First-principles data

Compound & Space group & Case & Method & Remark & Result \\
\hline
pyrite-type magnesium ditelluride & - & - & DD-r²SCANH with spin-orbit coupling & - & DD-r2SCANH minimum direct gap minus fundamental gap 0.00 eV \\
manganese tellurite (MnTeO$_{3}$) & Pnma, no. 62 & - & r²SCAN+U & - & shear modulus μ 45 GPa; Young modulus 114 GPa \\
tetragonal yttrium oxyfluoride & - & N$_{O}$ & r²SCAN, against HSE06's band edges & - & classical carrier capture barrier ΔE$_{b}$ 1.43 eV; E$_{peak}$ of the acceptor emission 2.88 eV \\
LiSrIn$_{4}$ & Cmcm, no. 63 & face: (0 1 0), rich: In & r²SCAN+rVV10 & - & (010) surface energy γ for the lowest-energy termination at the indium-rich limit 0.66 J/m^2 \\
In3Se4 & R-3m & - & r²SCAN+rVV10 & - & formation energy per atom -0.66 eV atom⁻¹ \\
(150)-oriented Zn$_{2}$AlO$_{2}$N surface & Cmc2$_{1}$, no. 36 & - & DFT-r2SCAN & - & surface energy σ 1.57 J/m^2 \\
(110)-oriented CaAg$_{2}$Au surface & I4/mmm, no. 139 & - & DFT-r2SCAN & - & surface energy σ 0.81 J/m^2 \\
(211)-oriented W$_{11}$Al$_{4}$ surface & P$\bar{1}$, no. 2 & - & DFT-r2SCAN & - & E$_{vac}$ − E$_{F}$ 4.84 eV \\
Y$_{24}$Al$_{7}$ReO$_{48}$ & P1, no. 1 & - & DFT-r2SCAN & the magnetic order is undecided & magnetization M 0.03 μB per atom \\
SrGa4O7 & C2/c & - & DFT-r2SCAN & - & formation energy per atom -2.28 eV atom⁻¹ \\
hexagonal Pd2Ge & P-62m & - & RPBE & on (11−21) & double-layer capacitance (RPBE) 16.1 μF/cm²; potential of zero charge (RPBE) -0.07 V \\
(01$\bar{1}$5)-oriented BaCu$_{4}$P$_{2}$ surface & R$\bar{3}$m, no. 166 & - & DFT-r2SCAN & perhaps lowered by a distortion & surface energy σ 0.81 J/m^2 \\
zincblende magnesium telluride & - & C$_{i}$ & r²SCAN+rVV10, against HSE06's band edges & - & donor depth below E$_{c}$ 2.58 eV; acceptor level above the VBM 2.17 eV; depth of the defect's deepest level from the nearer band edge 1.16 eV \\
Sr$_{14}$Nb$_{6}$O$_{29}$ & P1, no. 1 & - & r²SCAN+U, scaled to measurement & - & r2SCAN+U-derived photon energy of Mn(II) emission 1.85 eV \\
(112)-oriented La$_{16}$Si$_{11}$Sb surface & P$\bar{4}$, no. 81 & - & DFT-r2SCAN & - & surface energy σ 0.96 J/m^2 \\
NaAg$_{4}$Zn$_{7}$In$_{4}$Te$_{16}$ & I$\bar{4}$, no. 82 & - & HSEsol & - & ρ 5.75 g/cm³; decomposition energy (negative if stable) 48 meV/atom \\
(110)-oriented VCrC$_{2}$ surface & P4/mmm, no. 123 & - & DFT-PBEsol & - & E$_{vac}$ − E$_{F}$ 4.51 eV \\
LaPdPb & P$\bar{6}$2m, no. 189 & H$_{i}$ & DFT-r2SCAN & - & interstitial hydrogen binding energy 0.43 eV; relaxation volume of one H interstitial 3.0 Å3; difference in total cell magnetic moment (with minus without one interstitial H atom) 0.00 μB \\
CaMgS$_{2}$ & R$\bar{3}$m, no. 166 & - & an estimate of Ce³⁺'s light (r²SCAN+U ΔSCF and a learned potential's force constants) & - & estimated Ce³⁺ Stokes shift 0.16 eV; estimated FWHM of each of the two Ce³⁺ emission bands at room temperature 157 meV \\
defect chalcopyrite ZnGa2S4 & I-4 & - & HSE06+D3 & - & magnetization M 0.00 μB per atom \\
Co$_{3}$OsO$_{8}$ & Immm, no. 71 & - & DFT-r2SCAN & - & bulk modulus B 273 GPa \\
Mg$_{2}$CdO$_{3}$ & P$\bar{3}$m1, no. 164 & V$_{O}$[0] & DFT-r2SCAN & - & M$_{tot}$(with vacancy) − M$_{tot}$(pristine) 0.00 μB \\
FeSi-type ruthenium monosilicide & P2$_{1}$3, no. 198 & - & DFT-r2SCAN & - & elongation of the Wulff polyhedron 1; particle flatness (Wulff model) 1; area-averaged γ of the equilibrium crystal shape (ECS) 2.347 J/m^2; formation energy of a 5 nm nanoparticle -0.419 eV atom⁻¹ \\
VP2O7 & C2/c & (20-1) surface & r²SCAN+U & - & valence band maximum below the vacuum level 8.00 eV \\
LaVO4 & P21/c & - & DFT-r2SCAN & - & ρ 5.05 g/cm³; decomposition energy (negative if stable) 10 meV/atom; atomisation energy per atom 6.59 eV atom⁻¹ \\
CaRh$_{2}$Si$_{2}$ & I4/mmm, no. 139 & - & DFT-r2SCAN & - & atomic volume 16.6 A^3/atom \\
InNbO$_{3}$ & R$\bar{3}$, no. 148 & - & HSEsol & - & formation energy per atom -2.19 eV atom⁻¹ \\
(102)-oriented Pr$_{2}$CuAg surface & P4/mmm, no. 123 & - & DFT-r2SCAN & - & E$_{vac}$ − E$_{F}$ 2.92 eV \\
Fe$_{4}$Co$_{3}$Si$_{3}$ & R3m, no. 160 & V$_{Fe}$[0] & DFT-r2SCAN & - & M$_{tot}$(with vacancy) − M$_{tot}$(pristine) -1.96 μB \\
Ba$_{16}$NiGe$_{16}$Si$_{15}$ & R3, no. 146 & - & DFT-HSE06 & - & calculated E$_{gap}$ 0.00 eV \\
Zr$_{4}$BN$_{3}$ & I4/mmm, no. 139 & - & r²SCAN+rVV10 & - & magnetization M 0.00 μB per atom \\
Hf$_{3}$Co$_{2}$Au$_{3}$ & P4/mmm, no. 123 & - & DFT-r2SCAN & - & bulk modulus B 153 GPa \\